DFT results

We ran GGA-PBE on In3P2As (space group Imm2) (remark: without LO-TO splitting) and found that its ω_max(Γ) is 312 cm⁻¹.

When rhombohedral Ag1 Br2 Cu1 (space group R3m, no. 160) is calculated with PET-OMat-S (machine-learned potential), the ΔH_f is -0.39 eV atom⁻¹.

We ran GGA-PBE on Pt_Cu in trigonal Cu2 Ga1 In1 O4 (space group P-3m1, no. 164) (1/8 substitution) and found that its total spin magnetic moment of the cell is 1 Bohr magnetons and its maximum local spin moment is 0.196 Bohr magnetons.

When triclinic As2 Br1 Cl1 Hf4 O4 (space group P1, no. 1) is calculated with DFT-LDA, the calculated band gap is 1.08 eV.

We ran GGA-PBEsol on tetragonal In3 N4 Sc1 (space group P4/mmm, no. 123) (with -3% equibiaxial strain applied parallel to (001)) and found that its calculated maximum gap around the Fermi energy is 0.260 eV and its calculated ε(lowest unoccupied) − ε(highest occupied) is 0.260 eV.

We ran GGA-PBE on the (11-20) rhombohedral C1 Ge3 surface (space group R3m, no. 160) (5.4 Å thick layer) (remark: doubtful: it includes the strain energy of another functional's geometry) and found that its surface energy per unit area is 0.60 J m-2.

When orthorhombic Mo1 N2 Ti2 V1 (space group Imm2, no. 44) is calculated with r2SCAN meta-GGA, the ΔH_f is -1.06 eV atom⁻¹.

We ran DFT-LDA on the (010) surface of MnFe3 (space group C2/m) (7.2 Å film) (remark: doubtful) and found that its calculated band gap is 0.00 eV.

We ran PBE+D3(BJ) on I_Br in trigonal Br6 Ir1 Ru1 (space group P-31m, no. 162) (1/18 substitution) and found that its density of states N(E) averaged over approximately E_F ± 0.4 eV is 0.380 states/eV per atom.

When an atomically thin sheet of monoclinic Hf1 Pt1 S4 (space group P2/m, no. 10) (1 monolayer) is calculated with optB88-vdW (remark: doubtful: the cell's symmetry or starting geometry may have kept it from a lower structure), the calculated lowest direct bandgap is 1.040 eV.

When an atomically thin sheet of Al1 Cl3 is calculated with HSE06@PBE, the ionisation energy is 8.91 eV.

When Hg_Ga (site 2 of 4) in trigonal Ga4 Se3 Te1 (space group P3m1, no. 156) (1/16 substitution) is calculated with DFT-LDA (remark: doubtful), the total spin magnetic moment of the cell is 0.411 Bohr magnetons and the maximum local spin moment is 0.069 Bohr magnetons.

We ran HSEsol on the (110) tetragonal Cl2 I1 Li3 surface (space group I4/mmm, no. 139) (13.7 Å thick layer) and found that its electron affinity χ is 1.26 eV.

We ran r2SCAN meta-GGA on the (001) Nb surface (21.5 Å thick layer) and found that its density of states N(E) averaged over approximately E_F ± 0.2 eV is 1.262 states/eV per atom.

We ran PBEsol+D3(BJ) on an atomically thin sheet of Bi6 S11 Sb2 Se1 (remark: doubtful: it includes the strain energy of another functional's geometry) and found that its ΔE_mix vs. isostructural 2D Bi3SbSe6 and 2D Bi3SbS6 is 9.043 meV atom⁻¹.

We ran GGA-PBEsol on a neutral C interstitial in fcc Ir (space group Fm-3m) (27-atom cell) and found that its density of states N(E) averaged over approximately E_F ± 0.4 eV is 0.898 states/eV per atom.

In experiments on Bi2 Te3 (R-3m), the volume is 33.87 Å³/atom (diffraction). We ran PET-OMat-S+D3(BJ) (machine-learned potential) on rhombohedral Bi2 Te3 (space group R-3m, no. 166) and found that its atomic volume is 33.8 Å³/atom.

We ran WC on the (11-20) rhombohedral C1 N1 Zr2 surface (space group R-3m, no. 166) (9.8 Å thick layer) (remark: doubtful: it includes the strain energy of another functional's geometry) and found that its surface energy per unit area is 3.23 J m-2.

We ran r2SCAN meta-GGA on the (110) surface of TaO2 (space group I41/amd) (5.7 Å film) and found that its ⟨d_NN⟩ is 1.912 Å, its film thickness measured between the outermost atomic centers is 4.639 Å and its shortest interatomic distance is 1.857 Å.

When monoclinic Al1 As6 B1 Ga2 In2 (space group Cm, no. 8) is calculated with r2SCAN meta-GGA (remark: doubtful), the conduction-band effective mass is 0.35 mₑ.

When orthorhombic N4 Nb3 Ta1 (space group Pmm2, no. 25) is calculated with r2SCAN meta-GGA, the density of states N(E) averaged over approximately E_F ± 0.4 eV is 0.180 states/eV per atom.

When hexagonal N3 Nb2 Ta1 (space group P-6m2, no. 187) is calculated with GGA-PBEsol, the density of states N(E) averaged over approximately E_F ± 0.4 eV is 0.109 states/eV per atom.

When Na_i× in monoclinic Al1 Na3 P2 (space group C2/c, no. 15) (24-atom supercell, elemental reference states) is calculated with PET-OMat-S (machine-learned potential), the formation enthalpy is 0.65 eV.

When a neutral Se-on-S antisite (site 2 of 3) in a sheet of SnSSe (27-atom cell) is calculated with GGA-PBEsol (remark: doubtful), the electron affinity χ is 5.23 eV.